Simulation summary

At the PET-OMAD-S (machine-learned potential) level, Ba3B6Ge2O16 (P-1) (-2% biaxial strain in the (001) plane) shows an average volume per atom of 11 Å³/atom. When unstrained Ba3B6Ge2O16 (P-1) is measured, the volume is 11.74 Å³/atom (293 K, diffraction).